{"compound": "B2 CuSc", "space_group": "Pm-3m", "method": "DFT-r2SCAN", "volume per atom [A^3/atom]": 17.0, "lab value": "volume 17.26 Å³/atom (diffraction)"}
{"compound": "Ti2Cd", "space_group": "I4/mmm, No. 139", "system": "under biaxial strain of +0.8% in the (001) plane", "method": "DFT-r2SCAN", "volume per atom [A^3/atom]": 18.3, "lab value": "unstrained Ti2Cd (I4/mmm): volume 18.36 Å³/atom (diffraction)"}
{"compound": "B2 LuIr", "space_group": "Pm-3m, No. 221", "method": "DFT-PBEsol", "volume per atom [A^3/atom]": 18.2, "lab value": "volume 18.50 Å³/atom (diffraction)"}
{"compound": "W", "method": "EAM (force field)", "volume per atom [A^3/atom]": 15.8, "lab value": "volume 15.85 Å³/atom (diffraction)"}